At the r2SCAN+rVV10 level, C6H8N6 (C2/c) shows an energy of formation of 0.0 eV per atom.

At the DFT (r2SCAN) level, LiDySn (P6_3mc) shows an energy of formation of -0.8 eV per atom.

At the DFT (r2SCAN) level, RbPuIrO6 (C2/m) shows an energy of formation of -1.9 eV per atom.

According to r2SCAN+U, Na2VF5 (C2/c) has an energy of formation of -3.1 eV per atom.

According to DFT (r2SCAN), Ba2MgAu6Si (R-3m) has an energy of formation of -0.6 eV per atom.

At the r2SCAN+rVV10 level, RbTaOBr2Cl2 (C2) shows an energy of formation of -2.0 eV per atom.

At the DFT (r2SCAN) level, La6Au5Ga (Immm) shows an energy of formation of -0.8 eV per atom.

According to DFT (r2SCAN), Ti3TaAl2 (P-3m1) has an energy of formation of -0.3 eV per atom.

At the r2SCAN+rVV10 level, K2Tl3InCl6 (C2/m) shows an energy of formation of -1.5 eV per atom.

According to DFT (r2SCAN), zirconium dialuminide (ZrAl2) (P6_3/mmc) has an energy of formation of -0.6 eV per atom. Experiment gives ZrAl2 (C14 Laves, MgZn2 type (hP12), P63/mmc) a formation enthalpy of -168.9 kJ/mol (298 K, solution calorimetry in liquid Al).

According to r2SCAN+rVV10, Fr2Li3Br5 (C2/m) has an energy of formation of -1.8 eV per atom.

At the DFT (r2SCAN) level, WAlGe (P3_212) shows an energy of formation of -0.1 eV per atom.

According to DFT (r2SCAN), La3Pd3Au2 (P-62m) has an energy of formation of -0.9 eV per atom.

According to DFT (r2SCAN), Sc5BSe4 (I4/m) has an energy of formation of -1.6 eV per atom.

According to r2SCAN+U, BaV13O18 (P-1) has an energy of formation of -2.5 eV per atom.

At the DFT (r2SCAN) level, Mg2RhZn3 (R-3m) shows an energy of formation of -0.4 eV per atom.

At the DFT (r2SCAN) level, Sr2Pt3InSi4 (P-4m2) shows an energy of formation of -0.8 eV per atom.

According to DFT (r2SCAN), HfCo5Al4 (P4/mmm) has an energy of formation of -0.5 eV per atom.

According to r2SCAN+rVV10, NaAgCaCl4 (Imma) has an energy of formation of -2.0 eV per atom.

According to DFT (r2SCAN), Y2FeNi3Ge4 (P-4m2) has an energy of formation of -0.6 eV per atom.

According to DFT (r2SCAN), Zr2ON2 (P1) has an energy of formation of -2.4 eV per atom.

According to r2SCAN+rVV10, Tl2MgTe2 (Ibam) has an energy of formation of -0.6 eV per atom.

According to DFT (r2SCAN), Li4RhIrGa2 (P-4m2) has an energy of formation of -0.5 eV per atom.

At the r2SCAN+U+rVV10 level, RbMnFe2Cl8 (C2/m) shows an energy of formation of -1.4 eV per atom.

According to DFT (r2SCAN), HfCrSi (P4/nmm) has an energy of formation of -0.6 eV per atom.

According to DFT (r2SCAN), La6C2NS3 (C2/m) has an energy of formation of -1.6 eV per atom.

According to DFT (r2SCAN), La4FeOS6 (P6_3mc) has an energy of formation of -2.4 eV per atom.

At the DFT (r2SCAN) level, Zr2PtAl2 (P4/mbm) shows an energy of formation of -0.9 eV per atom.

At the r2SCAN+U+rVV10 level, YMnInBr6 (P-31c) shows an energy of formation of -1.5 eV per atom.

According to r2SCAN+rVV10, BaIn4Bi2 (P4_2/mnm) has an energy of formation of -0.3 eV per atom.

According to r2SCAN+rVV10, AgCdAsTe3 (Cc) has an energy of formation of -0.2 eV per atom.

At the r2SCAN+rVV10 level, K2CrPu2Se6 (C2/m) shows an energy of formation of -1.5 eV per atom.